Computed values

SnAg2BeSe4 [#121], -1% biaxial strain in the (001) plane; HSE06 hybrid DFT; theoretical E<sub>g</sub>^dir 0.762 eV
CTe2 [P42/mnm], at 1.5 GPa; r2SCAN0; theoretical E<sub>g</sub>^dir 2.430 eV
Ge3Si3N8 [R3], -0.75% biaxial strain in the (0001) plane; SCAN+rVV10; theoretical E<sub>g</sub>^dir 3.646 eV
monoclinic TaBiBa<sub>2</sub>O<sub>6</sub>, under uniaxial strain of -4.5% in the [010] direction, other dimensions fixed; GLLB-SC; theoretical E<sub>g</sub>^dir 3.973 eV; vs experimental value: TaBiBa2O6 (R-3): band gap = 3.2 eV (film, 40 nm, optical absorption)
Ge [P4<sub>3</sub>2<sub>1</sub>2, tetragonal]; r2SCAN meta-GGA; theoretical E<sub>g</sub>^dir 0.714 eV
lead tin sulfide Pb<sub>2</sub>SnS<sub>3</sub> [Amm2, orthorhombic], -1.5% axial strain in the [001] direction; r2SCAN meta-GGA; theoretical E<sub>g</sub>^dir 0.994 eV
Mg2ZnSe2Te [I-4m2], +1.12% shear strain between [100] and [001]; GW (G₀W₀@r2SCAN); theoretical E<sub>g</sub>^dir 3.219 eV
rhombohedral S [R-3, rhombohedral], +2.25% (0001) biaxial strain, out-of-plane dimension fixed; MGGAC; theoretical E<sub>g</sub>^dir 3.174 eV